compound	symmetry	case	method	remark	volume [Å³/atom]	observed
Mo₃S₃Se₂Te	#156	-	rev-vdW-DF2	-	19.8	-
PtSSe	#166	R-3m order with 38% unlike pairs	r2SCAN+D3(BJ)	-	20.5	-
CaGa₂AsPO₇	#146	-	SevenNet-0+D3(BJ) (machine-learned potential)	-	15.0	-
C₂H₂BClF₃N	#2	at 0.5 GPa	HSE06+D3(BJ)	-	12.3	C2H2BClF3N (P-1) at ambient pressure: volume 12.98 Å³/atom (173 K, diffraction)
W5Te8	C2/m	+1.5% uniaxial strain along [001]	PET-OMat-S (machine-learned potential)	-	24.5	-
V₄AuAlB₂	#187	-	MACE-MPA-0 (machine-learned potential)	-	12.9	-
Ag₂CaSiS₄	#31	+1.5% biaxial strain in the (001) plane	SevenNet-0 (machine-learned potential)	-	24.1	-
Mn₃FeV₂Al₂	#69	-	GGA-PBEsol	doubtful	11.7	-